Simulation summary

According to PET-OMat-S (machine-learned potential), alpha-Rh₂O₃ has an atomic volume of 11 Å³/atom.
According to DFT-PBE, monoclinic HfTaC₂ (P2/m) has an atomic volume of 12 Å³/atom.
At the PW91 level, cubic AlW₃ (Fm3̄m) shows an atomic volume of 16 Å³/atom.
According to DFT-PBEsol, tetragonal Mg₃Na₂P₂S (P4/mmm) (-0.8% biaxial strain parallel to (001)) has an atomic volume of 19 Å³/atom.
According to DFT-PBE, trigonal ordered In₀.₅Ga₀.₅Sb (P3m1) (-3% biaxial strain parallel to (0001)) has an atomic volume of 32 Å³/atom.
According to PET-OMat-S (machine-learned potential), quaternary Heusler CrFeCoGa (F4̄3m) has an atomic volume of 12 Å³/atom.
At the MACE-MPA-0 (machine-learned potential) level, rhombohedral FeAu₄ (R3̄m) shows an atomic volume of 17 Å³/atom.
At the PBE+D3(BJ) level, Mo3ReS5Se3 (P3m1) (-1.6% biaxial strain in the (0001) plane) shows an atomic volume of 18 Å³/atom.
According to DFT-PBEsol, tetragonal Fe₂Mn₂Ni (I4mm) (remark: not the ground state) has an atomic volume of 11 Å³/atom.
At the DFT-PBE level, monoclinic ordered CdS₀.₇₅Se₀.₂₅ (Cm) (under 4 GPa pressure) shows an atomic volume of 25 Å³/atom.
According to MACE-MPA-0 (machine-learned potential), LaPb2NbO6 (Amm2) has an atomic volume of 19 Å³/atom.
At the DFT-PBEsol level, trigonal LaYO₃ (P3m1) (-1.5% biaxial strain parallel to (101̄0)) shows an atomic volume of 14 Å³/atom.
According to DFT-PBE, orthorhombic ordered In₀.₆Al₀.₄As₀.₄Sb₀.₆ (Imm2) (ε_[001] = -3%, uniaxial) has an atomic volume of 31 Å³/atom.
According to DFT (LDA), rhombohedral GaInNSb (R3m) has an atomic volume of 19 Å³/atom.
At the GFN1-xTB (tight binding) level, WSSe (P-6m2) (-2.4% biaxial strain in the (0001) plane) shows an atomic volume of 17 Å³/atom.
At the DFT-r2SCAN level, monoclinic ordered Si₀.₅Sn₀.₅ (Cm) shows an atomic volume of 27 Å³/atom.
At the PET-OMat-S (machine-learned potential) level, cubic Zn₃As₂ (Ia3̄) shows an atomic volume of 21 Å³/atom. Measurements on Zn3As2 (Pn-3m) find a volume of 19.61 Å³/atom (diffraction).
According to DFT-PBEsol, cubic GeTe (Fm-3m) has an atomic volume of 26 Å³/atom. As measured, it has a volume of 27.27 Å³/atom (diffraction).
According to MACE-MPA-0 (machine-learned potential), CoCu (Pmm2) has an atomic volume of 11 Å³/atom.
At the vdW-DF-cx level, tetragonal SnO₂ (I4/m) (ε_[001] = +1.6%, uniaxial) shows an atomic volume of 16 Å³/atom. In experiments on unstrained SnO2 (P42/mnm), the volume is 11.91 Å³/atom (diffraction).
At the DFT-PBEsol level, cubic Ti₂MnSn (Fm3̄m) (remark: doubtful) shows an atomic volume of 16 Å³/atom.
According to DFT-PBEsol, high quartz (SiO₂) (ε_[11̄00] = -1.2%, uniaxial) has an atomic volume of 14 Å³/atom. Measurements on unstrained SiO2 (P6222) find a volume of 13.23 Å³/atom (diffraction).
According to PBE+D3(BJ), rhombohedral Ca₂NCl (R3̄m) (ε_[0001] = -3%, uniaxial) has an atomic volume of 18 Å³/atom.
According to PET-OMat-S (machine-learned potential), YSc2InN4 (I-4m2) (-0.8% uniaxial strain along [110]) has an atomic volume of 13 Å³/atom.
At the SevenNet-0+D3(BJ) (machine-learned potential) level, rhombohedral ordered In₀.₅Al₀.₅Sb (R3m) (ε_[0001] = -1%, uniaxial) shows an atomic volume of 32 Å³/atom.
At the PBE+D3(BJ) level, Cs2CaH2Cl2 (P4/mmm) shows an atomic volume of 31 Å³/atom.
At the optB88-vdW level, cubic TiNbSi₂ (Fm3̄m) shows an atomic volume of 16 Å³/atom.
At the rVV10 level, WPtSe4 (P2/m) shows an atomic volume of 23 Å³/atom.
According to SevenNet-0 (machine-learned potential), orthorhombic Ti₂NF₂Br (Pmmm) has an atomic volume of 15 Å³/atom.
At the DFT-PBE level, hexagonal Ni₆SiGe₂ (P6̄) shows an atomic volume of 12 Å³/atom.
According to WC, CsLi3S2 (P-3m1) has an atomic volume of 31 Å³/atom.
At the SevenNet-0 (machine-learned potential) level, PbGeSi2O8 (C2/m) shows an atomic volume of 10 Å³/atom.